{"formula": "Mn2IrGe", "sg": "F-43m", "xc": "r2SCAN", "total magnetic moment per atom [μ_B/atom]": 1.77}
{"formula": "L10 CoNi", "sg": "P4/mmm", "case": "(110) surface, 3.4 Å film", "xc": "LDA", "total magnetic moment per atom [μ_B/atom]": 1.23}
{"formula": "Zr6MnTe2", "sg": "P-62m", "xc": "PBEsol", "total magnetic moment per atom [μ_B/atom]": 0.16}
{"formula": "FeCoNi", "sg": "Imm2", "xc": "PW91", "total magnetic moment per atom [μ_B/atom]": 1.58, "experiment": "Fe0.333Co0.333Ni0.333 (alloy, Fm-3m): saturation moment per atom = 1.702 μB (5 K, SQUID magnetometry)"}
{"formula": "CrCo2Al", "sg": "Fm-3m", "case": "(110) surface, 6.0 Å film", "xc": "WC", "remark": "doubtful", "total magnetic moment per atom [μ_B/atom]": 0.29}
{"formula": "Rh (metallic rhodium)", "case": "(0001) surface slab, thickness ≈ 11 Å, Co substituted for the outermost Rh", "xc": "PBE", "total magnetic moment per atom [μ_B/atom]": 0.94}
{"formula": "beta-Mn2V2O7", "sg": "C2/m", "case": "(110) surface, 5.1 Å film", "xc": "PBE", "total magnetic moment per atom [μ_B/atom]": 0.91}
{"formula": "hcp nickel(0001) slab", "sg": "P63/mmc", "case": "8.0 Å thick film", "xc": "vdW-DF-C09", "total magnetic moment per atom [μ_B/atom]": 0.65}